Calculated properties

Within BLYP, TaNaO₃ (R3c) (remark: doubtful: it includes the strain energy of another functional's geometry) is found to have a formation energy of -2.76 eV per atom. Experimentally, TaNaO3 (orthorhombic perovskite, Pnma) has a formation enthalpy of -1378 kJ/mol, or -2.856 eV/atom (powder, 298 K, oxide melt solution calorimetry with thermochemical cycle).